DFT results

Task: estimate the DFT (r2SCAN) result for Ga2Al4P5As [Cm, #8].
Answer: lattice parameter along the a axis 12.90 angstrom, b-axis length 3.889 angstrom and cell length c 10.99 angstrom

Q: What does r2SCAN+rVV10 give for a neutral indium monovacancy (V_In) in Cs2InF5 [P4/mmm, #123] (32-atom cell)?
A: The total magnetization of the cell is 3 μB and the maximum atom-resolved spin moment is 0.702 μB.

Q: What does hybrid DFT (HSE06) give for the neutral potassium self-interstitial (K_i) in KTiPSe5 [P-1, #2] (32-atom cell)?
A: The greatest distance moved by any host atom is 0.919 angstrom.

Q: What does DFT (r2SCAN) give for a niobium-on-selenium substitution (Nb_Se) (site 1 of 2) in β-SeO2 [Pmc2_1, #26] (1 in 8)?
A: The total magnetization of the cell is 1 μB and the maximum atom-resolved spin moment is 0.432 μB.

Task: estimate the DFT (LDA) result for a Ti2NbVO8(100) slab [Imm2, #44] (9.8 Å film) (remark: doubtful: it includes the strain energy of another functional's geometry).
Answer: γ_surf 1.14 J m⁻²

Q: What does DFT (r2SCAN) give for La2PdSi3 [Fmmm, #69]?
A: The lattice parameter along the a axis is 8.333 angstrom, the b-axis length is 8.829 angstrom and the cell length c is 14.39 angstrom.

Q: What does PET-OMAD-S (machine-learned potential) give for Pt9Ag2Au4 [P-1, #2]?
A: The vt (polycrystal) is 1.551 km/s and the θD^el is 209.0 K.

Task: estimate the hybrid DFT (HSE06) result for a neutral gold monovacancy (V_Au) (12-fold site) in Au3Al2 [R-3m, #166] (35-atom cell, Au-rich) (remark: doubtful: it includes the strain energy of another functional's geometry).
Answer: ΔEf 0.78 eV

Task: estimate the DFT-PBEsol result for a MgCu2In(10-10) slab [P6_3/mmc, #194] (11.3 Å film).
Answer: γ_surf 1.45 J m⁻²

Task: estimate the rVV10 result for a neutral oxygen interstitial defect (O_i) in Sn3PtS5Te3 [Cm, #8] (24-atom cell).
Answer: electronic DOS in a window of about ±0.4 eV centered on the Fermi energy 0.239 states/eV per atom

Task: estimate the r2SCAN+D3(BJ) result for ScPoBr [Pmmn, #59].
Answer: lattice parameter along the a axis 3.989 angstrom, b-axis length 5.970 angstrom and cell length c 7.974 angstrom

Q: What does OFR2 give for TaW2Re4 [I4mm]?
A: The electronic DOS in a window of about ±0.4 eV centered on the Fermi energy is 0.780 states/eV per atom.

Q: What does hybrid DFT (HSE06) give for the (110) surface of MgInBi [F-43m] (5.0 Å film) (remark: doubtful: it includes the strain energy of another functional's geometry)?
A: The γ_surf is 0.45 J m⁻².

Q: What does DFT-PBEsol give for CaGe2O5 [P-1]?
A: The mean atomic volume is 11.4 Å^3/atom.
Experimentally, CaGe2O5 (P-1) has a volume of 11.35 Å³/atom (diffraction).

Q: What does r2SCAN+D3(BJ)-ATM give for a neutral fluorine monovacancy (V_F) in ScOF [Fddd, #70] (48-atom cell)?
A: The total magnetization of the cell is 1 μB and the maximum atom-resolved spin moment is 0.120 μB.

Q: What does DFT (LDA) give for Sc5PSe4 [I4/m, #87] (remark: doubtful: it includes the strain energy of another functional's geometry)?
A: The formation energy per atom is -1.77 eV atom⁻¹.

Task: estimate the WC result for CdSnO3 [Pnma].
Answer: calculated energy gap 0.85 eV
Measurements on it find a band gap of 3.0 eV (powder).

Q: What does PET-OMat-S (machine-learned potential) give for the (100) surface of NiAgZn4 [C2/m] (17.2 Å film)?
A: The γ_surf is 0.80 J m⁻².

Q: What does DFT (r2SCAN) give for a neutral rhodium monovacancy (V_Rh) in Ca2RhPd3Ge4 [P-4m2, #115] (40-atom cell, from the pure elements)?
A: The ΔEf is 2.09 eV.

Q: What does TASK give for a Mg2Pb2SnS5(11-20) slab [R-3m, #166] (5.9 Å film)?
A: The calculated energy gap is 0.67 eV.

Task: estimate the DFT-PBEsol result for the (001) surface of MgScZr [P4/nmm] (13.4 Å film).
Answer: calculated energy gap 0.00 eV

Task: estimate the DFT (LDA) result for the neutral silicon self-interstitial (Si_i) in Mg15Si [P-6m2, #187] (48-atom cell).
Answer: electronic DOS in a window of about ±0.4 eV centered on the Fermi energy 0.401 states/eV per atom

Task: estimate the DFT (r2SCAN) result for CaCuPtO4 [Imma, #74].
Answer: lattice parameter along the a axis 5.979 angstrom, b-axis length 6.289 angstrom and cell length c 9.522 angstrom

Q: What does OFR2 give for an arsenic-on-silicon substitution (As_Si) in Ir2AuSi2 [I4/mmm, #139] (1 in 18)?
A: The electronic DOS in a window of about ±0.4 eV centered on the Fermi energy is 0.197 states/eV per atom.